First-principles data

[PBEsol] YP (yttrium phosphide) (Fm-3m, No. 225): bulk elastic modulus = 92 GPa
[PBE] potassium lanthanum zirconium oxide (KLaZr2O6) (Amm2, No. 38): mass density = 5.223 g/cc, nearest-neighbor distance averaged over all atoms = 2.195 Å, a-axis length = 8.380 Å, b lattice parameter = 5.855 Å, lattice parameter c = 5.915 Å, average distance from the La site to its first coordination shell = 2.491 Å
[LDA] InI, sheet: theoretical lowest direct bandgap = 2.023 eV
[PBE] Zr2N2O (I4/mmm) (remark: doubtful): electron effective mass = 0.34 m_0
[r2SCAN] ferroelectric orthorhombic zirconium dioxide, (001) in-plane biaxial strain of +2%, no out-of-plane cell relaxation: hole conductivity effective mass (directional harmonic mean) = 1.968 m_0, strain energy = 12.21 meV per atom, avg. in-plane stress (+ = tension) = 8.466 GPa
[MACE-MPA-0 (machine-learned potential)] lanthanum sodium titanium oxide (LaNaTi2O6) (P4/mmm, No. 123): ΔH_f = -3.19 eV atom⁻¹
[HSE06] Pb4 S1 Se1 Te2, 2D sheet (remark: doubtful): E_vac − E_CBM = 3.93 eV
[MACE-MPA-0 (machine-learned potential)] C2 Ge1 Si2 Sn1 (Imm2, No. 44), [010] axis strained uniaxially by +1%: V/N = 15.4 Å3/atom
[WC] strontium ruthenium tin oxide (Sr2RuSnO6) (I4/m, No. 87): density of states at the Fermi level = 0.633 states/eV per atom, spin polarization near E_F = -100 %, highest spin moment of any atom = 1.220 μB
[LDA] sodium gold telluride (NaAuTe) (P63/mmc, No. 194), [0001] axis strained uniaxially by -0.5%: theoretical energy band gap = 0.00 eV
[PBEsol] O8 Si1 Zr3 (P-43m, No. 215): low-frequency dielectric constant = 19.7
[PET-OMAD-S (machine-learned potential)] HfSiO4 (hafnium silicate) (I41/amd, No. 141), +1.5% [110]/[001] shear strain: strain energy = 0.806 meV per atom, shear component of the stress tensor = 1.616 GPa
[PBEsol] niobium molybdenum oxide (NbMoO5) (Amm2, No. 38), at the lattice parameters of VMoO5: spin polarization near E_F = 15.38 %, highest spin moment of any atom = 0.387 μB
[PBEsol] intermetallic CdZn2 (P6/mmm, No. 191): DOS within ~0.2 eV of E_F = 0.276 states/eV per atom, C11 = 126.6 GPa, C12 = 68.94 GPa, C13 = 50.12 GPa, C33 = 73.26 GPa, C44 = -9.12 GPa
[PET-OMAD-S (machine-learned potential)] As1 B2 N1 (P-6m2, No. 187) (remark: doubtful: it includes the strain energy of another functional's geometry): ΔH_f = 0.70 eV atom⁻¹
[PBE+U] Cs1 F3 O1 V1 (Pbam, No. 55): highest spin moment of any atom = 1.080 μB
[GW (G0W0 from PBE)] tetragonal perovskite potassium niobate, [110] axis strained uniaxially by -0.75%: theoretical energy band gap = 2.82 eV
[PET-OMat-S (machine-learned potential)] silver bismuth sulfide (Ag3BiS3) (R3c, No. 161): V/N = 23.7 Å3/atom
[Stillinger-Weber (force field)] Cd1 Se2 Te2 Zn3 (Pm, No. 6), +1.2% equibiaxial strain in (001): V/N = 27.1 Å3/atom
[PBEsol] Ge2 In1 Nb1 O6 (P4/mmm, No. 123) (remark: doubtful): hole conductivity effective mass (directional harmonic mean) = 0.665 m_0
[PBE0] As3 In5 P2 (Imm2, No. 44): theoretical energy band gap = 1.25 eV; vs lab value: As3 In5 P2 (alloy, F-43m): band gap = 0.79 eV (film, 77 K, photoluminescence)
[CHGNet 0.3.0 (machine-learned potential)] Nb (niobium) (Im-3m, No. 229): polycrystalline longitudinal sound velocity = 4.161 km s⁻¹, speed of sound (shear waves, polycrystal) = 1.073 km s⁻¹, Debye temperature (elastic) = 138.0 K; vs lab value: longitudinal speed of sound = 5100 m/s (bcc, 293 K), transverse speed of sound = 2.1 km/s (polycrystal, 293 K), Debye temperature = 275 K (bcc, 298 K)
[PET-OMat-S (machine-learned potential)] Al1 B4 N4 P1 (R3m, No. 160): C44 = 151.4 GPa
[PBE] skutterudite LaOs4P12: mass density = 7.831 g/cc, nearest-neighbor distance averaged over all atoms = 2.385 Å, a-axis length = 8.139 Å, P-site bond length averaged over the 4 nearest neighbours = 2.355 Å; vs lab value: a = 8.093 Å (skutterudite)